Computed values

Formula; Symmetry; System; measured; Theory; Remark; Result
Cd3Hg3S5Te; P3m1; neutral Te self-interstitial, pure-element reservoirs, 36-atom supercell; -; HSE; doubtful: it includes the strain energy of another functional's geometry; E_f 1.6 eV
CNNaS(110) surface; Pnma; 9.6 Å thick layer; -; DFT-LDA; -; VBM depth below vacuum 5.2 eV
Cu2V(10-10) surface; P6/mmm; 17.9 Å thick layer; -; rev-vdW-DF2; -; work function 5.4 eV
Ba3BrInSe4; Fmmm; Br-site I, 1 of 4 replaced; -; HSE; -; substitution energy 0.8 eV
Al2NbRh(110) surface; P4/mmm; 6.2 Å thick layer; -; r²SCAN; -; work function 4.4 eV
F6GaIn(11-20) surface; R-3; 7.8 Å thick layer; -; DFT-LDA; -; electron affinity (EA) 6.8 eV
Cd4Se3Te; Pm; neutral Se monovacancy (site 3 of 3), pure-element reservoirs, 32-atom supercell; -; HSE; doubtful: it includes the strain energy of another functional's geometry; E_f 3.0 eV
Ag7Au; Fm-3m; -; -; r²SCAN; -; lattice constant a 8.211 Å
Ir5SrZn7; C2; neutral Ir monovacancy (next to 4 Ir and 6 Zn), 26 atoms per supercell; -; GGA-PBEsol; -; density of states N(E) averaged over approximately E_F ± 0.4 eV 0.552 states/eV per atom
Ag3AlCa2Sn4; P-4m2; neutral Ag monovacancy (5-fold site), 30 atoms per supercell; -; optB88-vdW; -; density of states N(E) averaged over approximately E_F ± 0.4 eV 0.284 states/eV per atom
wurtzite-stannite CZGS; -; -; Cu2ZnGeS4 (I-4): refractive index 2.65 (at 886 nm, variable-angle spectroscopic ellipsometry); M05-2X; -; "strong-absorption onset (α = 10 μm⁻¹) 5.153 eV; reflectance at 589 nm 15.13 %; refractive index n (λ = 589 nm) 2.273; optical constant k at λ = 589 nm 0.000; refractive index n (λ = 193 nm) 2.867; optical constant k at λ = 193 nm 0.681"
BrHHfS; R3m; 2D sheet, 2-layer-thick film; -; MS1; doubtful; electron affinity (EA) 5.7 eV
BaHLiO; P4/nmm; neutral O monovacancy, pure-element reservoirs, 32-atom supercell; -; DFT-LDA; doubtful: it includes the strain energy of another functional's geometry; E_f 6.6 eV
AgO2Pd; P2/m; neutral Pd monovacancy (4-fold site), pure-element reservoirs, 24-atom supercell; -; mBEEF; doubtful: it includes the strain energy of another functional's geometry; E_f 2.8 eV
AgF4Rh; P2_1/c; Rh-site Pd, 1 of 4 replaced; -; DD-r²SCANH; doubtful; "calculated largest energy gap near the Fermi level 1.365 eV; calculated HOMO-LUMO energy gap ΔE_HL 1.365 eV"
Fe2O14P4Pb; P-1; -; -; DFT-LDA; not the ground state; largest on-site spin moment 4.186 Bohr magnetons